1. B2 zirconium cobalt [Pm-3m]: PBE formation energy -0.3 eV per atom; vs measured: formation enthalpy -71.6 kJ/mol (298 K, direct synthesis calorimetry)